Calculated properties

With r2SCAN with independent particles and r2SCAN's gap, we obtain for HgHfF6 in I4/m (gap: own, wavelength: 589, thickness: 500) an electronic permittivity by independent particles of 2.28.

Calculations on InGaSeS in P-3m1, #164 with r2SCAN with independent particles and rev-vdW-DF2's gap yield an electronic permittivity by independent particles of 8.41 and a spread of the onset of absorption between polarisations of 1.18 eV.

Calculations on Tc2O5F4 in P-1 with r2SCAN+rVV10 with independent particles and HSE06's gap yield an electronic permittivity by independent particles of 4.90, a Abbe number of 11.3, a spread of the onset of absorption between polarisations of 0.11 eV, a limiting solar efficiency of a film 500 nm thick of 1.3 % and an absorption coefficient at 589 nm of 0.00 per μm.

With an independent-particle absorption spectrum (r2SCAN, shifted to HSE06's gap), we obtain for Cs2VOF5 in Cm, #8 an electronic permittivity by independent particles of 2.71, a Abbe number of 38.0 and a calculated height of the onset of absorption above the band gap of 0.07 eV.

Calculations on Ag2GeBr6 in C2/m, #12 with r2SCAN+rVV10 with independent particles and r2SCAN+rVV10's gap yield an electronic permittivity by independent particles of 5.24 and a spread of the onset of absorption between polarisations of 0.19 eV.

Calculations on β-SbO2 with r2SCAN with independent particles and HSE06's gap yield an electronic permittivity by independent particles of 4.56, a Abbe number of 24.2, a spread of the onset of absorption between polarisations of 0.66 eV and an absorption coefficient at 589 nm of 0.00 per μm.

With r2SCAN with independent particles and G0W0's gap, we obtain for KTaMoO6 in Cmm2, #35 an electronic permittivity by independent particles of 4.70, a Abbe number of 19.8, a spread of the onset of absorption between polarisations of 0.33 eV and an absorption coefficient at 285 nm of 1.74 per μm.

With r2SCAN with independent particles and r2SCAN's gap, we obtain for 3C-GaP an electronic permittivity by independent particles of 9.54 and a spread of the onset of absorption between polarisations of 0.00 eV. As measured, GaP (F-43m) has an electronic permittivity of 9.036 (300 K).

With r2SCAN with independent particles and G0W0's gap, we obtain for rock-salt BaO in Fm-3m an electronic permittivity by independent particles of 3.55, a Abbe number of 33.4, a spread of the onset of absorption between polarisations of 0.00 eV and an absorption coefficient at 285 nm of 6.14 per μm. As measured, it has an electronic permittivity of 3.8 (rock-salt).

With r2SCAN with independent particles and HSE06's gap, we obtain for CsMoAsO6 in Ima2, #46 an electronic permittivity by independent particles of 4.78, a Abbe number of 14.1, a spread of the onset of absorption between polarisations of 0.19 eV, a limiting solar efficiency of a film 500 nm thick of 1.1 % and an absorption coefficient at 589 nm of 0.00 per μm.

Calculations on Zn3Te4 in C2 with r2SCAN+rVV10 with independent particles and r2SCAN+rVV10's gap yield an electronic permittivity by independent particles of 9.75 and a spread of the onset of absorption between polarisations of 0.10 eV.

With an independent-particle absorption spectrum (r2SCAN, shifted to HSE06's gap), we obtain for SrCuScS3 in Cmcm, #63 an electronic permittivity by independent particles of 6.44, a long-wave birefringence by independent particles of 0.139, a long-wave refractive index by independent particles of 2.54, a spread of the onset of absorption between polarisations of 0.68 eV and a calculated height of the onset of absorption above the band gap of 0.66 eV.

Calculations on K2NaPO4 in I-4, #82 (gap: HSE06, wavelength: 589, thickness: 500) with r2SCAN+rVV10 with independent particles and HSE06's gap yield an electronic permittivity by independent particles of 2.36.

With an independent-particle absorption spectrum (r2SCAN, shifted to HSE06's gap), we obtain for NaAg3O2 in Ibam an electronic permittivity by independent particles of 5.60, a long-wave birefringence by independent particles of 0.096, a long-wave refractive index by independent particles of 2.37, a spread of the onset of absorption between polarisations of 0.75 eV and a calculated height of the onset of absorption above the band gap of 0.50 eV.

Calculations on KNbO2 in P6_3/mmc, #194 (gap: HSE06, wavelength: 589, thickness: 500) with r2SCAN with independent particles and HSE06's gap yield an electronic permittivity by independent particles of 7.36.

With an independent-particle absorption spectrum (r2SCAN, shifted to HSE06's gap), we obtain for Li3AlAs2 in Ibam, #72 an electronic permittivity by independent particles of 8.06, a long-wave birefringence by independent particles of 0.164, a long-wave refractive index by independent particles of 2.84, a spread of the onset of absorption between polarisations of 0.14 eV and a calculated height of the onset of absorption above the band gap of 0.76 eV.

With r2SCAN+rVV10 with independent particles and HSE06's gap, we obtain for Rb2TiAs2 in Ibam, #72 (gap: HSE06, wavelength: 589, thickness: 500) an electronic permittivity by independent particles of 7.79.

With r2SCAN+rVV10 with independent particles and r2SCAN+rVV10's gap, we obtain for BiSeI in Pnma, #62 an electronic permittivity by independent particles of 10.59 and a spread of the onset of absorption between polarisations of 0.29 eV.

With an independent-particle absorption spectrum (r2SCAN+rVV10, shifted to HSE06's gap), we obtain for KCu2VS4 in Ama2, #40 an electronic permittivity by independent particles of 6.37, a long-wave birefringence by independent particles of 0.143, a long-wave refractive index by independent particles of 2.52, a spread of the onset of absorption between polarisations of 0.07 eV and a calculated height of the onset of absorption above the band gap of 0.10 eV.

With r2SCAN+rVV10 with independent particles and HSE06's gap, we obtain for Ga3SbTe2 in P3m1, #156 an electronic permittivity by independent particles of 10.72, a spread of the onset of absorption between polarisations of 1.12 eV, a limiting solar efficiency of a film 30 nm thick of 4.0 % and an absorption coefficient at 589 nm of 4.36 per μm.

With r2SCAN+rVV10 with independent particles and r2SCAN+rVV10's gap, we obtain for CsCdSb in P63/mmc an electronic permittivity by independent particles of 11.53 and a spread of the onset of absorption between polarisations of 1.37 eV.

With r2SCAN+rVV10 with independent particles and HSE06's gap, we obtain for W4P4Se5S6 in P3 an electronic permittivity by independent particles of 8.26, a spread of the onset of absorption between polarisations of 0.36 eV, a limiting solar efficiency of a film 500 nm thick of 16.4 % and an absorption coefficient at 589 nm of 0.00 per μm.

Calculations on 2H-MoS2 with an independent-particle absorption spectrum (r2SCAN, shifted to HSE06's gap) yield an electronic permittivity by independent particles of 12.11, a spread of the onset of absorption between polarisations of 0.68 eV, an absorption coefficient at 1310 nm of 0.00 per μm, a birefringence at 1310 nm of 0.802, a refractive index at 1310 nm of 3.57 and a calculated height of the onset of absorption above the band gap of 0.76 eV. In experiments on it, the electronic permittivity is 15.2 (2H, in the basal plane, 298 K, Lorentz oscillator reflectance fit), the size of the birefringence is 1.34 (layered, uniaxial, at 1550 nm, optically negative, spectroscopic ellipsometry) and the refractive index is 4.7 (hexagonal, at 589 nm, single value for anisotropic crystal).

Calculations on CsZnSb in P63/mmc with r2SCAN+rVV10 with independent particles and r2SCAN+rVV10's gap yield an electronic permittivity by independent particles of 9.73 and a spread of the onset of absorption between polarisations of 0.96 eV.